Calculated properties

Compound  Space group  System  Method  Remark  Result  expt.
Cs2I6W  I4/mmm  -  r²SCAN+rVV10  the magnetic order is undecided  maximum on-site magnetic moment 1.43 μ_B; saturation magnetisation μ_0M_s 0.00 T; FM stabilisation energy against the most favourable competing order -2 meV per magnetic atom  -
Ca3Cl3KSi  Pm-3m  -  HSEsol  -  volume per atom 25.9 Å^3/atom  -
Rb3Na2Os2O11  P1  -  r2SCAN  -  calculated E_gap 1.59 eV  -
NiO6Sb2Tc  R3  -  r2SCAN  -  maximum on-site magnetic moment 1.71 μ_B; saturation magnetisation μ_0M_s 0.00 T; FM stabilisation energy against the most favourable competing order -3 meV per magnetic atom  -
Mg3O4V  Cmmm  -  r2SCAN  -  volumetric mass density 4.12 g/cm3; formation energy ΔEcp relative to the most competing phases 15 meV per atom; cohesive energy (E_coh) 5.42 eV/atom  -
DyF4Tl  P4/mmm  -  r2SCAN  4f moments left out  magnetization M 0.00 Bohr magnetons per atom  -
HgLuSe3Tl  Cmcm  -  HSE06  -  calculated direct band gap 2.18 eV  -
LuTa2WB8  P6/mmm  -  r2SCAN  -  formation energy from the elements -0.61 eV/atom  -
BaLi2Te2  Pnma  -  r²SCAN+rVV10  -  volumetric mass density 4.68 g/cm3; formation energy ΔEcp relative to the most competing phases 17 meV per atom; cohesive energy (E_coh) 3.63 eV/atom  -
Y4NiB2C3  P4/nmm  no spin  r2SCAN  -  volume per atom 15.2 Å^3/atom  -
Cl3OPa  C2/m  -  r²SCAN+rVV10  -  calculated direct band gap 2.81 eV  -
NiIr5P  P4/mmm  -  r2SCAN  -  formation energy from the elements -0.01 eV/atom  -
CaCuF6K2  P4/mmm  -  r2SCAN  -  volume per atom 15.0 Å^3/atom  -
RbPbF3  Pnma  -  r2SCAN  -  formation energy from the elements -2.65 eV/atom  -
NaBiW2O8  I-4  -  HSE06  -  calculated E_gap 4.22 eV  NaBiW2O8 (alloy, I41/a): band gap 3.6 eV (10 K, optical transmission)
potassium cuprate(III)  Cmcm  -  r²SCANh  -  calculated E_gap 2.39 eV  -
Cl7Na5Tl2  Cmmm  -  r²SCAN+rVV10  -  Tl s-orbital contribution to the top of the valence band 51 %  -
Sm2SCl4  C2/c  -  r2SCAN  4f moments left out  magnetization M 0.00 Bohr magnetons per atom  -
B3FO4  Ama2  -  r2SCAN  -  ε_elec from r2SCAN 2.78  -
Sc3Si5  P-62m  -  r2SCAN  -  calculated E_gap 0.00 eV  -
ZnIn2Te4  I-4  -  HSE06  -  calculated E_gap 1.61 eV  band gap 1.4 eV (indirect, photoconductivity)
NaFeO2  Pna21  transition: Néel  PBE force theorem, Monte Carlo  -  T_N (magnetic force theorem) 1536 K  Néel temperature 723 K (β, orthorhombic)
Li2CuRe3O12  P-1  compare: mixture  LDA against the same mixture  -  LDA decomposition energy (compound minus competing-phase mixture) 84 meV per atom  -
AuClTe  P21/m  -  r²SCAN+D4  -  magnetization M 0.00 Bohr magnetons per atom  -
GaLi  P63/mmc  -  r2SCAN  -  volume per atom 16.9 Å^3/atom  GaLi (Fd-3m): volume 14.54 Å³/atom (diffraction)
LaTiAsO6  P312  -  r2SCAN  -  bulk modulus K 157 GPa  -
La2ThMnO  P4/mmm  -  r2SCAN  -  magnetization M 0.00 Bohr magnetons per atom  -
LaCu2Ga2  I4/mmm  -  r2SCAN  -  volume per atom 18.4 Å^3/atom  -
Ba2Hf2Lu2O9  P3  -  HSE06  -  formation energy from the elements -3.46 eV/atom  -
K6Te4Ti  P63mc  double counting: fixed, kelvin: 600  PBEsol+DMFT at 600 K with a fixed double counting, paramagnetic  -  largest dynamically screened local magnetic moment along a single axis in the paramagnetic phase (DMFT) 2.0 μ_B; max. local √⟨m_z²⟩ (DMFT) 2.17 μ_B  -
double perovskite calcium orthotellurate  -  -  PBE  -  magnetization M 0.00 Bohr magnetons per atom  -
Ba2Cl6Zn  P21/c  -  r²SCAN+rVV10  -  formation energy from the elements -2.48 eV/atom  -